| crystal | symmetry | system | expt. | functional | remark | total magnetic moment per atom [μB/atom] |
|---|---|---|---|---|---|---|
| MoVTi₂Se₈ | #10 | - | - | r²SCAN | - | 0.21 |
| ZrFeBC | P4mm | - | - | GGA-PBEsol | - | 0.23 |
| K₂CuFeBr₆ | #123 | - | - | MS2 | - | 0.32 |
| C14 ScFe₂ | #194 | -1% equibiaxial strain in (101̄0) | unstrained ScFe2 (P63/mmc): net moment 0.967 μB/atom (at 4.2 K, by magnetometry) | GGA-PBE | - | 0.78 |
| EuGeN₂ | #156 | -1% equibiaxial strain in (0001) | - | GGA-PBEsol | - | 1.67 |
| AgFeC₂O₆ | #148 | -2% uniaxial strain parallel to [0001] | - | r²SCAN | not the ground state | 0.50 |
| GdY | #166 | fixed LaY cell | - | GGA-PBE | - | 3.67 |
| Lu₄Mn₃O₁₂ | #139 | - | - | r²SCAN | - | 0.47 |
| TiVFe₂ | #123 | - | - | rSCAN | doubtful | 0.23 |
| Ti5CoSn3 | P63/mcm | - | - | GGA-PBE | - | 0.00 |
| FeSe | #186 | - | - | LDA | - | 0.64 |
| MnFePdNi | P4mm | +3.38% shear strain between [100] and [001] | - | GGA-PBEsol | - | 1.85 |
| VPtSSe₃ | #156 | -3% equibiaxial strain in (0001) | - | PBE+D3(BJ) | - | 0.19 |
| CaPb₂V₂O₇ | #36 | - | - | r²SCAN | - | 0.00 |
| MnCo₇ | #123 | -2.4% equibiaxial strain in (001) | - | GGA-PBE | - | 1.32 |
| CrSe2 | P-3m1 | +1.5% biaxial strain in the (0001) plane | - | vdW-DF-cx | - | 0.74 |